{"formula": "cubic Sr₂Si", "sg": "Fm3̄m", "xc": "r²SCAN", "average volume per atom [Å^3/atom]": 37, "observed": "Sr2Si (Pnma): volume = 33.35 Å³/atom (diffraction)"}
{"formula": "RuPt2", "sg": "Immm", "xc": "r2SCAN+rVV10", "average volume per atom [Å^3/atom]": 15}
{"formula": "Rb₂YScS₄", "sg": "P2/m", "xc": "vdW-DF2", "average volume per atom [Å^3/atom]": 27}
{"formula": "CsCaLaBr6", "sg": "P312", "xc": "vdW-DF3-opt1", "remark": "doubtful: it relaxed to a cell whose proportions differ from the given one's by over 8%", "average volume per atom [Å^3/atom]": 40}
{"formula": "MgZnGeS₄", "sg": "I4̄", "xc": "mBEEF", "average volume per atom [Å^3/atom]": 22}
{"formula": "CaPdGa₂Ge", "sg": "I4mm", "xc": "SOGGA11", "average volume per atom [Å^3/atom]": 20}
{"formula": "GeO₂", "sg": "C2/m", "xc": "r²SCAN", "average volume per atom [Å^3/atom]": 10, "observed": "GeO2 (P42/mnm): volume = 9.22 Å³/atom (diffraction)"}
{"formula": "Nb₂MoAl", "sg": "Ama2", "xc": "HSE06", "average volume per atom [Å^3/atom]": 16}